First-principles data

Calculations on Ru at the Ag position in delafossite AgAlO2 (space group R-3m) (1 in 7) with DFT (r2SCAN) yield a theoretical largest energy gap near the Fermi level of 0.512 eV and a theoretical ε(lowest unoccupied) − ε(highest occupied) of 0.000 eV. Measurements on undoped AgAlO2 (R-3m) find an optical gap of 3.6 eV (powder, diffuse reflectance).